Formula  Space group  System  Theory  Result  experiment
COTe  R3m  under uniaxial strain of -1% in the [11-20] direction  r2SCAN+D3(BJ)  calculated minimum direct energy gap 3.331 eV  -
LiBi4Nb3O14  C2/c  -  HSE06  calculated minimum direct energy gap 4.193 eV; directional harmonic mean hole mass ⟨1/mh*⟩⁻¹ 1.150 m_e  band gap 3.0 eV (UV-visible spectra)
SnZnSe2  I-42d  -  HSE06  calculated minimum direct energy gap 1.390 eV  -
Cu2Ga2SiGeSe8  C2  -  vdW-DF2  calculated minimum direct energy gap 1.027 eV  -
InAlBP3  Imm2  -  HSE06  calculated minimum direct energy gap 1.285 eV  -
CGSe  Ibam  -  HSE06+D3  calculated minimum direct energy gap 2.457 eV; directional harmonic mean hole mass ⟨1/mh*⟩⁻¹ 0.479 m_e  CuGaSe2 (I-42d): band gap 1.6 eV, hole mass 1.2 m_e
Na2SnI4  Cmmm  -  LDA (VWN)  calculated minimum direct energy gap 2.426 eV  -
Y2ZnSnO6  C2/m  at 5 GPa  HSE06  calculated minimum direct energy gap 4.601 eV; median of the energy distribution of optical transitions 10.44 eV  -
CsCoC4O4  I-4  -  DD-PBE0  calculated minimum direct energy gap 6.806 eV  -
InBiO4  Cmcm  -  DD-RSH-CAM  calculated minimum direct energy gap 2.743 eV  -
zinc metavanadate  Amm2  -  B3PW91  calculated minimum direct energy gap 3.629 eV  ZnV2O6 (C2/m): smallest direct gap 2.6 eV (powder, diffuse reflectance)
stibnite diantimony trisulfide  Pnma  strained +0.75% in shear between [001] and [010]  HSE06+D3  calculated minimum direct energy gap 2.000 eV; strain energy Es 0.135 meV per atom; tangential stress 0.217 GPa  unstrained Sb2S3 (Pnma): smallest direct gap 1.72 eV (single crystal, direct, optical absorption)
Sr3WS6  C2/m  -  HSE06  calculated minimum direct energy gap 1.109 eV; median of the energy distribution of optical transitions 2.493 eV  -
elemental selenium  C2/c  biaxial ε∥ = +1%, (001) plane  HSE06+D3(BJ)  calculated minimum direct energy gap 1.830 eV  unstrained Se (P3221): smallest direct gap 1.95 eV (at an unstated temperature)
La2Te2HF  P-6m2  -  HSE06  calculated minimum direct energy gap 2.439 eV; modulus of rigidity (Hill average) 43.00 GPa; Young's modulus E in the Hill approximation 106.6 GPa; elastic constant C11 127.9 GPa; elastic constant C12 48.16 GPa; elastic constant C13 37.37 GPa  -
NaCaHfNbO6  F-43m  keeping the NaSrHfNbO6 lattice  PBEsol  calculated minimum direct energy gap 2.471 eV  -